Computed values

Compound  Space group  Case  Theory  Magnetization M [μB per atom]  experiment
NaCrSe2  R-3m, No. 166  strained +4.5% in shear between [0001] and [1-100]  PW91  0.75  unstrained NaCrSe2 (R-3m): saturation moment per atom = 0.75 μB (single crystal, in a saturating field, 2 K, SQUID magnetometry)
alpha-Fe  -  -  PBEsol  2.16  saturation moment per atom = 2.2 μB (bcc)
MnFe2Al  I4/mmm  -  LDA  0.31  MnFe2Al (Fm-3m): saturation moment per atom = 0.395 μB (magnetization)
LaMnFeGe2  I-4m2, No. 119  under uniaxial strain of +4.5% in the [110] direction, other dimensions fixed  PBE  0.74  -
CsKMn2F6  P4/mmm  -  PBE+U  0.00  -
Mn2SSe  P-6m2, No. 187  pressure: 5 GPa  r²SCAN  0.00  -
Fe2Co5Ni  P4/mmm, No. 123  +2% strain applied along the [001] axis  MS2  1.83  -
CeCu2Ge2  I4/mmm, No. 139  -  LDA  0.09  -